DFT results

rhombohedral Pt4GeSi3 (R3m, #160) | GGA-PBE | volume 16 Å^3/atom
rhombohedral ScAlN2 (R-3m, #166), +2% uniaxial strain along [11-20] | PET-OMat-S (machine-learned potential) | volume 10 Å^3/atom
orthorhombic SnSiO4 (F222, #22) | rigid-ion Morse (force field) | volume 18 Å^3/atom
tetragonal PdCoSi4 (P4/mmm, #123), +2.25% biaxial strain in the (001) plane | PET-OMAD-S (machine-learned potential) | volume 14 Å^3/atom
trigonal MgCdSSe (P3m1, #156) | GGA-PBE | volume 26 Å^3/atom
trigonal NbBGe2 (P3m1, #156) | PET-OMat-S (machine-learned potential) | volume 17 Å^3/atom
trigonal Cd2SSe (P3m1, #156), +1% biaxial strain in the (0001) plane | Stillinger-Weber (force field) | volume 27 Å^3/atom
hexagonal tin monophosphide (SnP) (P-6m2, #187) | GGA-PBEsol | volume 21 Å^3/atom
orthorhombic NbMo (Cmmm, #65) | r²SCAN | volume 17 Å^3/atom
Ti2Sn3O10 (P-421m) | MACE-MPA-0 (machine-learned potential) | volume 12 Å^3/atom
tetragonal bismuth vanadate (BiVO4) (P4/nbm, #125), +0.8% uniaxial strain along [100] | r²SCAN | volume 13 Å^3/atom; vs lab value: unstrained BiVO4 (Pbcn): volume 13.51 Å³/atom (diffraction)
alpha-quartz SiO2 (P3221) | LDA | volume 11 Å^3/atom; vs lab value: volume 12.55 Å³/atom (diffraction)